Computed values

| Crystal | Space group | System | Method | Remark | Result | expt. |
|---|---|---|---|---|---|---|
| trirutile O6Sb2Zn | - | - | HSE06 | - | calculated least direct gap 2.72 eV | band gap = 3.31 eV (single crystal, 295 K, UV-vis absorption edge) |
| AsO5P | P212121 | - | HSE06, on the structure from r2SCAN, of the electrons alone, at long wavelengths | - | birefringence in HSE06 0.049; refractive index in HSE06 1.720 | - |
| K2BeSnTe4 | I-42m | - | strained cells' levels (r2SCAN, without spin-orbit coupling) | - | electrons' deformation potential 1.1 eV | - |
| MgNi2O5(041) slab | Cmcm | - | r2SCAN | - | surface energy 0.55 J/m² | - |
| CoZr2(310) slab | I4/mcm | - | r2SCAN | - | work function 3.66 eV | - |
| Al3CTa5 | P63/mcm | - | r2SCAN | - | spin polarisation of the current, negative for the minority spin 0.00 %; lowest plasma frequency of any direction 2.39 eV; highest plasma frequency of any direction 3.68 eV; resistivity times mean free path 26.2 10⁻¹⁶ Ω m²; resistivity times mean free path, along the best axis 16.9 10⁻¹⁶ Ω m²; resistivity times mean free path, along the worst axis 36.0 10⁻¹⁶ Ω m² | - |
| CoO5RuSr | C2/c | - | HSE06 | without spin-orbit coupling | complexity factor of the holes in HSE06 2.4; hole mass in HSE06, in the lightest direction 0.76 mₑ; hole mass in HSE06, in the heaviest direction 44.67 mₑ; least vertical distance from the holes' band to the next, near its edge, in HSE06 0.15 eV; assured complexity factor of the holes in HSE06 1.3; assured density-of-states mass of the holes in HSE06 2.26 mₑ | - |
| thortveitite-type Cd2O7V2 | - | - | r2SCAN | - | magnetic moment 0.00 μB per atom | - |
| BrLaSe | P21/c | temperature: 300 | Boltzmann equation in r2SCAN+rVV10 | - | mean lattice thermal conductivity at 300 K by the Boltzmann equation in r2SCAN 1.13 W/(m K); lattice thermal conductivity in r2SCAN with dispersion forces at 300 K in the worst direction 0.80 W/(m K); ratio of the lattice thermal conductivity in r2SCAN with dispersion forces at 300 K in the best direction to that in the worst 1.8; mean width of the phonons, as a share of their frequency, in r2SCAN with dispersion forces at 300 K 2.6 %; share of the lattice thermal conductivity that is tunnelling between modes at 300 K by the Boltzmann equation in r2SCAN 14.00 % | - |
| AlNa2O12P3Sn(11-1) slab | Cc | - | r2SCAN | may be polar | surface energy 0.84 J/m² | - |
| RhSiY(101) slab | Pnma | - | r2SCAN | - | surface energy 1.25 J/m² | - |
| F4HgMg | P21/c | - | r2SCAN | - | volume 12.5 Å³ per atom | - |
| Ti5MnSb2 | I4/mcm | - | r2SCAN, from the optical spectrum | - | plasma energy of the free electrons 2.67 eV | - |
| LaMg4Zn2 | Pnnm | - | r2SCAN | - | width of the hyperbolic range of photon energy 0.00 eV; chroma C* 7; lightness L* 88; redness a* -2; yellowness b* 7; least plasma energy over polarisations 2.93 eV | - |
| Cu2HgSe3SnTe(100) slab | Cm | - | r2SCAN+rVV10 | - | surface energy 0.47 J/m² | - |
| Y6Ir5 | Immm | (100) surface | r2SCAN+rVV10 | - | work function 3.48 eV | - |
| delta1-LiO4PZn | - | - | TASK | - | calculated excess of the least direct gap over the band gap in TASK 0.00 eV | - |
| Al8LuMn4 | I4/mmm | - | r2SCAN | - | calculated band gap 0.00 eV | - |
| BaSe4Y2 | Pnma | - | r2SCAN | - | density 5.14 g/cm³; energy above competing phases -61 meV/atom; cohesive energy 5.23 eV/atom | density = 5.17 g/cm³ (CaFe2O4 type, X-ray) |
| nadorite (ClO2PbSb) | - | - | r2SCAN+rVV10 | - | bulk modulus 62 GPa | - |
| SnTl3Zr12 | Pmmm | - | r2SCAN | - | shear modulus 53 GPa; Young's modulus 136 GPa | - |
| Be4SSe3 | P-4m2 | - | r2SCAN+rVV10 | - | Debye mean of the sound speeds 4.33 km/s; highest sound speed in any direction 6.92 km/s; lowest sound speed in any direction 3.33 km/s; acoustic impedance of a polycrystal 25.3 MRayl; least lattice thermal conductivity at 300 K by Cahill's model 1.06 W/(m K) | - |
| Tb2O2Se | P-3m1 | - | r2SCAN+rVV10, harmonic | - | lowest phonon among the waves that double the cell (negative if imaginary) by r2SCAN 63 cm⁻¹; highest phonon at Γ without the LO shift by r2SCAN 468 cm⁻¹; lowest optical phonon at Γ (negative if imaginary) by r2SCAN 108 cm⁻¹; mean phonon frequency by r2SCAN 253 cm⁻¹; zero-point energy by r2SCAN 47.0 meV per atom; ratio of the lowest phonon gap's upper edge to its lower (1 if there is no gap) by r2SCAN 1.29 | - |
| U2OsC2 | I4/mmm | - | r2SCAN | - | volume 15.1 Å³ per atom | - |